Calculated properties

Q: What does r2SCAN+rVV10 give for InGaI2 (Amm2)?
A: The volume is 33.7 Å³/atom.

Task: estimate the r2SCAN+rVV10 result for Rb4Au3Cl (Im-3m).
Answer: volume 32.1 Å³/atom

Task: estimate the r2SCAN+rVV10 result for hexagonal Au3La (P6_3/mmc).
Answer: volume 22.2 Å³/atom

Q: What does GGA-PBEsol give for tetragonal PbHf2 (I4/mmm)?
A: The volume is 22.8 Å³/atom.

Q: What does r²SCAN give for SrClF (P-62m)?
A: The volume is 19.5 Å³/atom.
As measured, SrClF (P4/nmm) has a volume of 19.74 Å³/atom (diffraction).

Task: estimate the r2SCAN+rVV10 result for monoclinic HgCaOCl2 (C2/m).
Answer: volume 21.8 Å³/atom

Q: What does r²SCAN give for tetragonal Co2YB2C (I4/mmm)?
A: The volume is 10.7 Å³/atom.

Q: What does r2SCAN+rVV10 give for MnSe (P63/mmc)?
A: The volume is 19.6 Å³/atom.
Measurements on MnSe (P63mc) find a volume of 24.70 Å³/atom (diffraction).